First-principles data

Formula, Space group, Theory, Result, observed
lanthanum monoiodide, P6₃/mmc, r²SCAN+rVV10, cell volume per atom 34.0 Å3/atom, volume = 32.46 Å³/atom (diffraction)
aluminium tungstate, R32, GGA-PBE, calculated VBM–CBM gap 4.08 eV, -
Cs2SiCl6, Fm-3m, r²SCAN+rVV10, magnetic moment 0.00 Bohr magnetons per atom, -
Na₄NiSbO₆, C2, r²SCAN+U, E_form -1.71 eV/atom, -
YPt₂Si, Pnma, r²SCAN, shear modulus 53.6 GPa; Young's modulus of elasticity 144 GPa, -
BaPbTi2O6, P4mm, r²SCAN, E_form -2.96 eV/atom, -
Li₄Mg₃Hg₂, R3, r²SCAN, E_form -0.21 eV/atom, -
CuZn2GaSe4, I-4, r²SCAN, density 5.41 g/cc; signed distance to the hull of all other phases (positive above) 6 meV atom⁻¹; cohesive energy 3.18 eV/atom, -